{"compound": "Ba2SnTiO6", "space_group": "P4/mmm", "system": "+0.5% biaxial strain in the (110) plane", "method": "DFT (PBE)", "effective mass of electrons [m0]": 0.28}
{"compound": "Re", "space_group": "P63/mmc", "system": "+1% uniaxial strain along [0001]", "method": "DFT (PBEsol)", "remark": "without LO-TO splitting", "highest Γ-point phonon frequency [cm⁻¹]": 174}
{"compound": "GaSb", "system": "-0.8% uniaxial strain parallel to [001]", "method": "DFT (PBEsol)", "remark": "without LO-TO splitting", "highest Γ-point phonon frequency [cm⁻¹]": 224, "observed": "GaSb (F-43m): highest zone-centre phonon 226 cm⁻¹ (by Raman scattering, on a bulk sample)"}
{"compound": "Pd5AuSn2", "space_group": "Amm2", "system": "8 GPa", "method": "optB88-vdW", "volume [Å³/atom]": 16.3}
{"compound": "hcp Rh", "space_group": "P6_3/mmc", "system": "4.5 GPa", "method": "DFT (PBEsol)", "D(E) averaged from about 0.2 eV below to about 0.2 eV above E_F [states/eV per atom]": 1.607, "average v_F [10⁵ m/s]": 3.925}
{"compound": "ordered Sn0.5Si0.5O2", "space_group": "Fmmm", "system": "constrained to the GeSiO4 lattice", "method": "r2SCAN meta-GGA", "effective mass of electrons [m0]": 0.76}
{"compound": "AgAl3", "space_group": "P4/mmm", "method": "DFT (PBE)", "lowest optical phonon frequency at Γ (imaginary shown as negative) [cm⁻¹]": 68.67}
{"compound": "Si3C5", "system": "nanosheet, ε_biax = -1.6% in plane", "method": "r2SCAN meta-GGA", "elastic strain energy [meV per atom]": 10.75, "average in-plane stress (tensile positive) [N/m]": -5.181}